Ir7Sn in Fm-3m by HSE03 -> average volume per atom 14.7 Å3/atom
tetragonal yttrium diselenide in P42/mnm, tetragonal by MACE-MPA-0 (machine-learned potential) -> average volume per atom 31.8 Å3/atom
rhombohedral SrB2S4 in R-3, rhombohedral by GGA-PBEsol -> average volume per atom 21.8 Å3/atom; vs measured: volume 21.93 Å³/atom (diffraction)
rhombohedral silver aluminum selenide in R3m, rhombohedral by vdW-DF-cx -> average volume per atom 25.5 Å3/atom; vs measured: AgAlSe2 (I-42d): volume 23.83 Å³/atom (diffraction)
triclinic C14H4S12 in P-1, triclinic by r2SCAN+D3(BJ) -> average volume per atom 15.2 Å3/atom; vs measured: volume 15.67 Å³/atom (292 K, diffraction)
Sc5SiSeS3 in Cm, -1.2% biaxial strain in the (010) plane by r²SCAN -> average volume per atom 18.5 Å3/atom
monoclinic Fe3CoPt4 in C2/m, monoclinic by EAM (force field) -> average volume per atom 12.8 Å3/atom
tetragonal Zr4Ag3Au5 in I4mm, tetragonal by r²SCAN -> average volume per atom 19.2 Å3/atom